DFT results

B20 RuSi by hybrid DFT (HSE06) → theoretical E<sub>g</sub> (direct) 0.83 eV, theoretical E<sub>g</sub> (with SOC) 0.65 eV; vs expt.: band gap = 0.26 eV (electrical transport), band gap = 0.31 eV (activated resistivity)
Mg<sub>4</sub>BaSi<sub>3</sub> (P4/mmm), (113) surface plane by DFT (r2SCAN) → work function 3.51 eV
V<sub>2</sub>O<sub>5</sub> (C2/m) by r2SCAN+rVV10 → mean atomic volume 12.3 A^3/atom; vs expt.: volume = 12.42 Å³/atom (diffraction)
BeLi<sub>2</sub>SiS<sub>4</sub> (I-4) by DFT (r2SCAN) → magnetic moment per atom 0.00 μB per atom
Bi<sub>14</sub>O<sub>24</sub>S (Cm) by r2SCAN+rVV10 → density ρ 8.68 g/cm³, decomposition energy ΔE<sub>d</sub> (compound minus competing phases) -3 meV per atom, cohesive energy 4.14 eV/atom
Cd4Se3S (P-43m) by GW (G0W0@HSE06) → theoretical bandgap energy 2.07 eV
In<sub>2</sub>BeTe<sub>4</sub> (I-4) by hybrid DFT (HSE06) → theoretical bandgap energy 1.73 eV
As<sub>2</sub>O<sub>3</sub> (P2<sub>1</sub>) by r2SCAN+rVV10 → density ρ 4.12 g/cm³, decomposition energy ΔE<sub>d</sub> (compound minus competing phases) 11 meV per atom, cohesive energy 4.22 eV/atom; vs expt.: As2O3 (cubic (arsenolite), Fd-3m): density = 3890 kg/m³; As2O3 (phase not stated): cohesive energy = 4.16 eV per atom (heats of formation)
AlSrSi<sub>5</sub>O<sub>2</sub>N<sub>7</sub> (P1) by r2SCAN+rVV10 → formation energy -1.80 eV/atom
Ga<sub>3</sub>Pt<sub>8</sub>Nd<sub>3</sub> (C2/m), (001) surface plane by DFT (r2SCAN) → work function 4.05 eV
RbHCl<sub>2</sub> (I4/mcm), (112) surface plane by DFT (r2SCAN) → valence band maximum below the vacuum level 6.84 eV
Al<sub>3</sub>Fe<sub>4</sub>Ti<sub>2</sub> (R-3m), j: 0.95, double counting: fixed, bands: r2scan, kelvin: 600 by r2SCAN+DMFT at 600 K with J = 0.95 eV and a fixed double counting, paramagnetic → DMFT spectral gap in the paramagnetic state 0.0 eV, effective mass enhancement from dynamical mean-field theory 1.40, DMFT Sommerfeld coefficient per mole of formula units 28.1 mJ/(mol K²), largest screened local moment along one axis from paramagnetic DMFT 0.50 Bohr magnetons, largest single-axis instantaneous local moment from dynamical mean-field theory 1.72 Bohr magnetons